Simulation summary

Compound	Space group	System	Theory	Result	experiment
ScW	P4/nmm	-	DFT-r2SCAN	a-axis length 3.233 Å; lattice parameter c 7.568 Å; theoretical density 9.605 g/cm3; mean nearest-neighbour (NN) spacing 2.784 Å; shortest nearest-neighbor distance 2.674 Å	-
Ba5Al5Sn	P-6m2	Hg substituting for Al (4-fold site), 1 in 20	DFT-r2SCAN	a-axis length 6.123 Å; lattice parameter c 11.18 Å; average distance from the dopant site to its 4 nearest neighbors 2.724 Å; relative change in mean atomic volume 1.103 %	-
TiCoCuSn	F-43m	-	DFT-r2SCAN	a-axis length 6.097 Å	-
B2 IrAl	-	Sc_Ir center, 3.12% Sc-doped	DFT-r2SCAN	a-axis length 3.003 Å; average distance from the dopant site to its 8 nearest neighbors 2.699 Å; relative change in mean atomic volume 0.940 %	-
Hf3TiC4	Pmmm	-	DFT-r2SCAN	a-axis length 3.231 Å; unit cell dimension b 4.573 Å; lattice parameter c 6.456 Å	-
W2NiB2	Immm	S substituting for B, 1 in 14	DFT-r2SCAN	a-axis length 3.213 Å; unit cell dimension b 4.571 Å; lattice parameter c 7.082 Å; average nearest-neighbor distance at the doped site 2.121 Å; relative change in mean atomic volume 1.634 %	-
FePt3	P4/mmm	Mn_Fe center, on 1 of 8 sublattice sites	DFT-r2SCAN	a-axis length 3.906 Å; lattice parameter c 3.851 Å; average distance from the dopant site to its 12 nearest neighbors 2.766 Å; relative change in mean atomic volume 0.256 %	-
Sr3HfGe2O9	P-3m1	-	DFT-HSE06	a-axis length 5.507 Å; lattice parameter c 6.778 Å	-
GeSi15	Pmm2	-	DFT-PBEsol	a-axis length 3.856 Å; unit cell dimension b 7.711 Å; lattice parameter c 10.87 Å	-
InBiS	-	Te_S center in a sheet, on 1 of 12 sublattice sites	DFT-r2SCAN	a-axis length 4.097 Å; unit cell dimension b 7.992 Å; distance between the outermost atomic planes 3.664 Å; average distance from the dopant site to its 3 nearest neighbors 2.886 Å; change in the in-plane area per atom 0.816 %	-
La3Ag2	Fmmm	-	DFT-r2SCAN	a-axis length 5.417 Å; unit cell dimension b 5.421 Å; lattice parameter c 20.14 Å; theoretical density 7.102 g/cm3; mean nearest-neighbour (NN) spacing 3.283 Å; average bond length from Ag to its 8 closest atoms 3.295 Å	-
PtNiCu2Al6	P3m1	-	DFT-r2SCAN	a-axis length 4.143 Å; lattice parameter c 9.902 Å	-
YMn2Al2C	P4/mmm	Ge substituting for C, 1 in 4	DFT-r2SCAN	a-axis length 4.187 Å; lattice parameter c 5.533 Å; average distance from the dopant site to its 4 nearest neighbors 2.358 Å; relative change in mean atomic volume 12.99 %	-
NiCu2Al	P4/mmm	Ge_Al center, on 1 of 8 sublattice sites	DFT-r2SCAN	a-axis length 3.532 Å; lattice parameter c 3.734 Å; average distance from the dopant site to its 12 nearest neighbors 2.547 Å; relative change in mean atomic volume 0.253 %	-
Sc4BiAs2	P2_1/m	-	DFT-r2SCAN	a-axis length 3.960 Å; unit cell dimension b 12.89 Å; lattice parameter c 6.642 Å	-
Mn5Rh	P-62m	-	DFT-PBEsol	a-axis length 4.353 Å; lattice parameter c 3.973 Å; theoretical density 9.617 g/cm3; mean nearest-neighbour (NN) spacing 2.453 Å; shortest nearest-neighbor distance 2.446 Å	-
Yb5Ag3	Fmmm	Hf_Yb center (9-fold site), on 1 of 20 sublattice sites	DFT-PBEsol	a-axis length 10.84 Å; unit cell dimension b 10.83 Å; lattice parameter c 13.99 Å; average distance from the dopant site to its 9 nearest neighbors 3.185 Å; relative change in mean atomic volume -1.837 %	-
CsCl-type PdIn	-	Hf_In center, on 1 of 16 sublattice sites	DFT-r2SCAN	a-axis length 3.270 Å; average distance from the dopant site to its 8 nearest neighbors 2.774 Å; relative change in mean atomic volume 0.373 %	-
Rh2AgSe4	I4_1/amd	I_Se center, on 1 of 16 sublattice sites	DFT-r2SCAN	a-axis length 7.524 Å; lattice parameter c 10.66 Å; average distance from the dopant site to its 4 nearest neighbors 2.730 Å; relative change in mean atomic volume 1.911 %	-
TbGa2	P6/mmm	-	DFT-PBEsol	a-axis length 4.191 Å; lattice parameter c 3.986 Å; theoretical density 8.170 g/cm3; mean nearest-neighbour (NN) spacing 2.658 Å; shortest nearest-neighbor distance 2.420 Å	a = 4.209, c = 4.095 Å (diffraction)
Pd3S4	Fd-3m	Cl_S center, on 1 of 32 sublattice sites	DFT-r2SCAN	a-axis length 10.06 Å; average distance from the dopant site to its 4 nearest neighbors 2.565 Å; relative change in mean atomic volume 0.454 %	-
CrTi3TaC5	R3m	-	DFT-PBEsol	a-axis length 3.046 Å; lattice parameter c 36.63 Å	-
zircon-type ZrSiO4	-	Mg_Si center, on 1 of 6 sublattice sites	DFT-r2SCAN	a-axis length 6.639 Å; lattice parameter c 6.135 Å; average distance from the dopant site to its 4 nearest neighbors 1.846 Å; relative change in mean atomic volume 2.822 %	-
Ni2Mo3O8	P6_3mc	Ga_Ni center (4-fold site), on 1 of 4 sublattice sites	DFT-r2SCAN	a-axis length 5.743 Å; lattice parameter c 9.829 Å; average distance from the dopant site to its 4 nearest neighbors 1.860 Å; relative change in mean atomic volume -0.242 %	-